As measured, CuBS2 (I-42d) has a band gap of 3.61 eV (powder, UV-Vis diffuse reflectance). We ran HSE06 with 30% exact exchange on CuBS2 (No. 122) (share: 30) and found that its band gap by HSE06 with 30% exact exchange is 2.96 eV.